Task: estimate the r2SCAN+rVV10+SOC result for C4H20Cl6Ir2O6 in P-1 (-3% uniaxial strain along [100]) (remark: doubtful).
Answer: average electron effective mass 3.85 m0

Q: What does SevenNet-l3i5 (machine-learned potential) give for Cs4RbLiO2Se in P4/mmm (remark: without LO-TO splitting)?
A: The highest Γ-point phonon frequency is 870 cm^-1.

Task: estimate the r2SCAN+D3(BJ) result for C5H5BrClN in Pca21 (at 1 GPa).
Answer: cell parameter a 14.18 Å, lattice constant b 4.122 Å, c 10.34 Å, ρ_calc 2.137 g/cm³, mean NN distance 1.222 Å and shortest H–neighbor distance in the first coordination shell 1.069 Å
When C5H5BrClN (Pca21) is measured, a = 14.274, b = 4.44, c = 10.581 Å (297 K, diffraction, on the paper's own axes).

Q: What does r2SCAN meta-GGA give for MgIr2Sc4 in R-3m?
A: The ρ_calc is 7.052 g/cm³, the mean NN distance is 2.743 Å, the cell parameter a is 4.663 Å, the c is 22.08 Å and the avg. NN distance at the Mg site (14 neighbors) is 3.045 Å.

Q: What does DFT (PBEsol) give for LiGaC in P63/mmc?
A: The θD from the mean sound velocity is 493.3 K.

Task: estimate the HISS+SOC result for Hf3GeO8 in I-42m.
Answer: calculated bandgap 7.27 eV

Q: What does r2SCAN meta-GGA give for Au5Ag2 in R-3m?
A: The density of states N(E) averaged over approximately EF ± 0.2 eV is 0.267 states/eV per atom.

Task: estimate the r2SCAN+D3(BJ) result for C6N12O16 in P21/c.
Answer: calculated lowest direct band-gap energy E_dir 2.998 eV

Q: What does HSE06 hybrid DFT give for In6AgZnAu4Y4La2 in Imm2?
A: The density of states N(E) averaged over approximately EF ± 0.4 eV is 0.359 states/eV per atom.

Q: What does PBEsol+D3(BJ) give for Ga2AsSb in Aem2 (remark: doubtful: it includes the strain energy of another functional's geometry)?
A: The formation energy per atom is -0.15 eV/atom.

Q: What does WC give for Hg2LiMg3 in P4/mmm?
A: The calculated bandgap is 0.00 eV.

Task: estimate the DFT (PBEsol) result for ilmenite-type MgGeO3 in R-3 (-1% uniaxial strain along [0001]).
Answer: average volume per atom 9.7 Å3/atom
When unstrained MgGeO3 (R-3) is measured, the volume is 9.67 Å³/atom (diffraction).

Q: What does PET-OMAD-S (machine-learned potential) give for ZnMgLi2Na2Te4 in Cm (+1.2% uniaxial strain along [010])?
A: The elastic strain energy is 0.443 meV/atom and the applied uniaxial stress (σ > 0 for tension) is 0.460 GPa.

Task: estimate the r2SCAN meta-GGA result for 1T-PdSe2 in P-3m1 (+1% uniaxial strain along [1-100]).
Answer: R(589 nm) 65.07 %, RI at 589 nm 3.223, extinction coefficient κ (λ = 589 nm) 4.368, RI at 193 nm 1.451 and extinction coefficient κ (λ = 193 nm) 0.667

Q: What does HSE06+D3 give for PtHf3Se8 in P1 (-3% biaxial strain in the (001) plane, other dimensions held)?
A: The calculated bandgap is 0.78 eV.

Q: What does r2SCAN meta-GGA give for Si4Ge3Sn in Cmm2?
A: The photon energy at which the absorption coefficient reaches 10 μm⁻¹ is 1.948 eV, the R(589 nm) is 42.73 %, the RI at 589 nm is 4.650, the RI at 193 nm is 0.895 and the extinction coefficient κ (λ = 193 nm) is 2.702.

Task: estimate the HSE06 hybrid DFT result for SbGaF6 in R-3.
Answer: average electron effective mass 0.63 m0

Task: estimate the SevenNet-l3i5 (machine-learned potential) result for NiPtSi2 in Pm (+1.6% biaxial strain in the (001) plane).
Answer: elastic strain energy 3.633 meV/atom and mean in-plane stress σ∥ (positive = tensile) 2.632 GPa

Q: What does r2SCAN meta-GGA give for Cu3RuMg4 in P4/mmm (on the lattice of Mg4RuAg3)?
A: The density of states N(E) averaged over approximately EF ± 0.2 eV is 0.610 states/eV per atom.

Task: estimate the PET-OMat-S (machine-learned potential) result for ZnCd2S2Te in P3m1 (-0.75% uniaxial strain along [1-100]).
Answer: average volume per atom 27.2 Å3/atom

Task: estimate the TM result for MoP2 in Cmc21.
Answer: density of states N(E) averaged over approximately EF ± 0.2 eV 0.170 states/eV per atom

Task: estimate the DFT (PBEsol) result for MoBiN3 in Ama2.
Answer: calculated lowest direct band-gap energy E_dir 1.116 eV

Q: What does PET-OMat-S (machine-learned potential) give for MnMoAs in P4/nmm (remark: not the ground state)?
A: The Hill shear modulus is 11.15 GPa, the polycrystalline Young's modulus (Hill) is 32.37 GPa, the elastic constant C11 is 117.3 GPa, the elastic constant C12 is 93.15 GPa, the elastic constant C13 is 87.12 GPa and the elastic constant C33 is 276.1 GPa.

Task: estimate the r2SCAN-L result for GaAl2Te3 in C2/m.
Answer: hole effective mass mh* harmonically averaged over directions 0.574 m0

Q: What does HSE12s give for TaGdO4 in P2/c?
A: The calculated bandgap is 6.05 eV.

Task: estimate the MACE-MPA-0 (machine-learned potential) result for NbZrRuN2 in R3m.
Answer: average volume per atom 12.4 Å3/atom

Q: What does HSE06 hybrid DFT give for Na2K3Br5 in I4/mmm?
A: The calculated lowest direct band-gap energy E_dir is 5.294 eV.

Q: What does r2SCAN meta-GGA give for AuPd6Fe2 in Fmmm (spins alternating (100) planes)?
A: The magnetic moment per atom is 0.00 Bohr magnetons per atom.

Task: estimate the PBEsol+DMFT result for TiSnSSe3 in Pm.
Answer: calculated bandgap 0.00 eV

Q: What does r2SCAN meta-GGA give for Ni3Bi in I4/mmm?
A: The θD from the mean sound velocity is 245.9 K.

Task: estimate the r2SCAN meta-GGA result for MgLi2Si in F-43m.
Answer: ρ_calc 1.727 g/cm³, mean NN distance 2.746 Å, cell parameter a 6.341 Å and avg. NN distance at the Mg site (8 neighbors) 2.746 Å

Q: What does MACE-MPA-0 (machine-learned potential) give for Cu2AgAsSe3S in Cm (remark: without LO-TO splitting)?
A: The highest Γ-point phonon frequency is 264 cm^-1.